| compound | space group | case | experiment | theory | remark | result |
|---|---|---|---|---|---|---|
| Ga3Hf2Zn | R-3m | - | - | GGA-PBEsol | - | volume per atom 16.1 Å^3/atom |
| magnesium metastannate | C2/m | - | - | AM05 | - | theoretical lowest direct bandgap 2.284 eV |
| NiRuSc2 | P4/mmm | - | - | HSE | doubtful | DOS within ~0.2 eV of EF 0.264 states/eV per atom; Fermi-surface average of vF 5.203 10⁵ m/s |
| Cu2TaW | Pm | - | - | HSE | - | K0 195 GPa |
| Y2ZrN3 | P-3m1 | at 4 GPa | - | HSE12s | without LO-TO splitting | ω_max(Γ) 542 cm-1 |
| AgAlTe2O8 | C2/m | - | - | GGA-PBEsol | - | theoretical Eg 0.16 eV |
| HfS6SnTi | R3 | - | - | r2SCAN+D3(BJ) | - | lowest optical phonon frequency at Γ (imaginary shown as negative) 40.03 cm-1 |
| CGaMnTa | P-3m1 | - | - | PBEsol+SOC | - | DOS within ~0.2 eV of EF 0.388 states/eV per atom; maximum spin magnetic moment on a single atom 2.301 μB; max. abs. orbital moment on a single atom 0.015 μB |
| PdPtTa2 | Cmmm | biaxial ε∥ = +1.5%, (001) plane | - | HSEsol | doubtful | strain energy Es 12.00 meV per atom |
| AlMg4 | I4/m | - | - | LDA | - | volume per atom 20.4 Å^3/atom |
| CdI2-type tin diselenide | - | at a pressure of 1 GPa | SnSe2 (P-3m1) at ambient pressure: volume 25.64 Å³/atom (diffraction) | PET-MAD-S 1.6+D3(BJ) (machine-learned potential) | - | volume per atom 25.4 Å^3/atom |
| Al2HfO6Zn | R3 | - | - | HLE17 | - | directionally averaged hole effective mass (harmonic mean) 2.450 mₑ |
| CaSnZn2 | Fm-3m | - | - | GGA-PBEsol | - | ΔEf -0.23 eV/atom |
| dimanganese antimonide | P4/nmm | - | - | PET-OMat-S (machine-learned potential) | not the ground state | lowest optical phonon frequency at Γ (imaginary shown as negative) 80.38 cm-1 |
| In2PAs | R-3m | - | - | GGA-PBEsol | doubtful: two programs disagree under PBEsol | phonon thermal conductivity perpendicular to the c-axis at 300 K 14.30 W/mK |
| LuMg2Zn4 | I4/mmm | - | - | PET-OMAD-S (machine-learned potential) | - | lowest optical phonon frequency at Γ (imaginary shown as negative) 40.21 cm-1 |